Calculated properties

Calculations on In2Au2MgSr [P-3m1] with DFT (PBEsol) yield an electronic DOS in a window of about ±0.2 eV centered on the Fermi energy of 0.400 states/eV per atom.

With r2SCAN meta-GGA, we obtain for MoTa3Ge2C2 [P3m1] an electronic DOS in a window of about ±0.2 eV centered on the Fermi energy of 0.352 states/eV per atom.

Calculations on Al2PdCuTi2 [C2/m] (constrained to the Zr2CuPdAl2 lattice) with DFT (PBEsol) yield an electronic DOS in a window of about ±0.2 eV centered on the Fermi energy of 0.871 states/eV per atom, a spin polarisation of the electronic states near the Fermi level of -1.50 % and a largest local spin magnetic moment μ_spin of 0.911 μB.

With HSE06 hybrid DFT, we obtain for Ti3Rh [Fm-3m] (remark: not the ground state) an electronic DOS in a window of about ±0.2 eV centered on the Fermi energy of 0.312 states/eV per atom, a spin polarisation of the electronic states near the Fermi level of -43.61 %, a G_Hill of 76.80 GPa, an isotropic Young's modulus in the Voigt–Reuss–Hill (VRH) scheme of 197.9 GPa, a C11 of 288.4 GPa and a C12 of 90.01 GPa.

Calculations on Ru2Sc3Si [P4/mmm] (constrained to the Sc3Ru2Ga lattice) with optPBE-vdW yield an electronic DOS in a window of about ±0.2 eV centered on the Fermi energy of 0.439 states/eV per atom.

Calculations on SnHfTi2 [Cmcm] with HSE03 yield an electronic DOS in a window of about ±0.2 eV centered on the Fermi energy of 0.426 states/eV per atom.

Calculations on Zn5Rh3 [Cmmm] with DFT (PBEsol) yield an electronic DOS in a window of about ±0.2 eV centered on the Fermi energy of 0.327 states/eV per atom, a G_Hill of 52.89 GPa, an isotropic Young's modulus in the Voigt–Reuss–Hill (VRH) scheme of 144.0 GPa, a Voigt-Reuss-Hill Poisson ratio ν_VRH of 0.362, a speed of sound (longitudinal, polycrystalline) of 4.953 km s⁻¹ and an aggregate shear-wave velocity V_S of 2.306 km s⁻¹.

Calculations on CuWNbTa [P4mm] with r2SCAN+SOC yield an electronic DOS in a window of about ±0.2 eV centered on the Fermi energy of 0.850 states/eV per atom and a Fermi-surface average of v_F of 3.047 10⁵ m/s.

Calculations on AgRuSr2N [P4/mmm] with HSE03 yield an electronic DOS in a window of about ±0.2 eV centered on the Fermi energy of 0.325 states/eV per atom.

Calculations on ordered Sn0.25Si0.75 [Pmma] ([001] axis strained uniaxially by -2%) with rMS-RPBEl yield an electronic DOS in a window of about ±0.2 eV centered on the Fermi energy of 0.092 states/eV per atom, a strain energy of 2.646 meV per atom and a uniaxial stress σ (positive in tension) of -1.863 GPa.

With HSEsol, we obtain for W2NbZrGe2 [P4mm] (constrained to the ZrNbV2Ge2 lattice) an electronic DOS in a window of about ±0.2 eV centered on the Fermi energy of 0.375 states/eV per atom.

Calculations on TaVSi [P4/nmm] (constrained to the HfTaSi lattice) with DFT (PBEsol) yield an electronic DOS in a window of about ±0.2 eV centered on the Fermi energy of 0.960 states/eV per atom, a polarization-averaged intraband plasma energy of 3.352 eV, an ω_p (basal plane) of 3.749 eV, a Drude ħω_p (c-axis component) of 2.364 eV, a (ρλ)_avg over directions of 13.94 10⁻¹⁶ Ω m² and a resistivity–mean free path product in the basal plane of 12.09 10⁻¹⁶ Ω m².

Calculations on PbSnIn2 [I-4m2] ([010] axis strained uniaxially by -1%) with DFT (PBEsol) yield an electronic DOS in a window of about ±0.2 eV centered on the Fermi energy of 0.532 states/eV per atom.

With DFT (PBEsol), we obtain for AuPdCa2 [Fm-3m] (ε_biax = -1% in the (110) plane) an electronic DOS in a window of about ±0.2 eV centered on the Fermi energy of 0.468 states/eV per atom, a Fermi-surface average of v_F of 6.840 10⁵ m/s, a strain energy of 1.435 meV per atom and an average in-plane stress (tensile positive) of -1.051 GPa.

With DFT (PBEsol), we obtain for Co4LuY3 [Cm] an electronic DOS in a window of about ±0.2 eV centered on the Fermi energy of 0.945 states/eV per atom.

When unstrained Fe3Ge (Pm-3m) is measured, the ordered moment is 2.2 μB (for Fe, by magnetisation measurements). With r2SCAN meta-GGA, we obtain for D03 Fe3Ge (ε_biax = +1% in the (110) plane) an electronic DOS in a window of about ±0.2 eV centered on the Fermi energy of 0.798 states/eV per atom, a Fermi-surface average of v_F of 3.482 10⁵ m/s, a spin polarisation of the electronic states near the Fermi level of -52.43 %, a largest local spin magnetic moment μ_spin of 2.715 μB, a strain energy of 1.620 meV per atom and an average in-plane stress (tensile positive) of 1.939 GPa.

Calculations on LiS8 [C2] with DFT (PBEsol) yield an electronic DOS in a window of about ±0.2 eV centered on the Fermi energy of 0.249 states/eV per atom.

Calculations on Cu2As [Fm-3m] (on the lattice of Rh2As) with r2SCAN meta-GGA yield an electronic DOS in a window of about ±0.2 eV centered on the Fermi energy of 0.393 states/eV per atom, a Fermi-surface average of v_F of 8.000 10⁵ m/s, a polarization-averaged intraband plasma energy of 6.694 eV and a (ρλ)_avg over directions of 9.176 10⁻¹⁶ Ω m².

With HSE06 hybrid DFT, we obtain for InNi2Zn [P63/mmc] an electronic DOS in a window of about ±0.2 eV centered on the Fermi energy of 0.391 states/eV per atom.

Calculations on LiO8 [C2] (-0.8% biaxial strain in the (001) plane) with r2SCAN meta-GGA yield an electronic DOS in a window of about ±0.2 eV centered on the Fermi energy of 0.273 states/eV per atom, a strain energy of 0.408 meV per atom and an average in-plane stress (tensile positive) of -0.858 GPa.

As measured, unstrained MnAlGe (P4/nmm) has an ordered moment of 1.4 μB (powder, for Mn, neutron diffraction). With r2SCAN+rVV10, we obtain for Cu2Sb-type MnAlGe [P4/nmm] (+1% biaxial strain in the (110) plane) an electronic DOS in a window of about ±0.2 eV centered on the Fermi energy of 0.329 states/eV per atom, a spin polarisation of the electronic states near the Fermi level of 47.91 %, a largest local spin magnetic moment μ_spin of 2.621 μB, a strain energy of 2.813 meV per atom and an average in-plane stress (tensile positive) of 2.877 GPa.

With HSE06 hybrid DFT, we obtain for PdCaTe [P-6m2] (constrained to the SrPdTe lattice) an electronic DOS in a window of about ±0.2 eV centered on the Fermi energy of 0.143 states/eV per atom.

Calculations on AlNi2Mg [P4/mmm] ([110] axis strained uniaxially by +2.25%) with AM05 yield an electronic DOS in a window of about ±0.2 eV centered on the Fermi energy of 0.535 states/eV per atom, a Fermi-surface average of v_F of 5.037 10⁵ m/s, a strain energy of 2.774 meV per atom and a uniaxial stress σ (positive in tension) of 3.497 GPa.

Calculations on Al2Pt2Ir [P-3m1] with sX-LDA yield an electronic DOS in a window of about ±0.2 eV centered on the Fermi energy of 0.141 states/eV per atom.

Calculations on AuNiY2C [P4/mmm] (constrained to the Y2NiCuC lattice) with r2SCAN meta-GGA yield an electronic DOS in a window of about ±0.2 eV centered on the Fermi energy of 0.591 states/eV per atom, a largest local spin magnetic moment μ_spin of 0.000 μB, a polarization-averaged intraband plasma energy of 4.697 eV, an ω_p (basal plane) of 4.075 eV, a Drude ħω_p (c-axis component) of 5.743 eV and a (ρλ)_avg over directions of 11.59 10⁻¹⁶ Ω m².

Calculations on Cu2IrMg6 [P-3m1] with AM05 yield an electronic DOS in a window of about ±0.2 eV centered on the Fermi energy of 0.376 states/eV per atom.

Calculations on L10 CuAu ([001] axis strained uniaxially by -1.6%) with revTPSS yield an electronic DOS in a window of about ±0.2 eV centered on the Fermi energy of 0.292 states/eV per atom.

Calculations on TiSnGe2Te2 [P4mm] with DFT (PBEsol) yield an electronic DOS in a window of about ±0.2 eV centered on the Fermi energy of 0.430 states/eV per atom, a G_Hill of 30.34 GPa, an isotropic Young's modulus in the Voigt–Reuss–Hill (VRH) scheme of 79.96 GPa, a C11 of 120.0 GPa, a C12 of 52.98 GPa and a C13 of 52.01 GPa.

Calculations on TiAuZn2 [P4/mmm] with DFT (PBEsol) yield an electronic DOS in a window of about ±0.2 eV centered on the Fermi energy of 0.925 states/eV per atom, a Fermi-surface average of v_F of 3.573 10⁵ m/s, a G_Hill of 41.69 GPa, an isotropic Young's modulus in the Voigt–Reuss–Hill (VRH) scheme of 113.1 GPa, a C11 of 159.9 GPa and a C12 of 131.9 GPa.

With WC, we obtain for Pt4Mo [I4/m] (ε_biax = -0.5% in the (001) plane) an electronic DOS in a window of about ±0.2 eV centered on the Fermi energy of 0.924 states/eV per atom.

Calculations on ZnFe6Si [P4/mmm] with rMS-RPBEl yield an electronic DOS in a window of about ±0.2 eV centered on the Fermi energy of 0.654 states/eV per atom, a spin polarisation of the electronic states near the Fermi level of -34.20 % and a largest local spin magnetic moment μ_spin of 2.511 μB.

Calculations on ScY4 [I4/m] with WC yield an electronic DOS in a window of about ±0.2 eV centered on the Fermi energy of 1.739 states/eV per atom.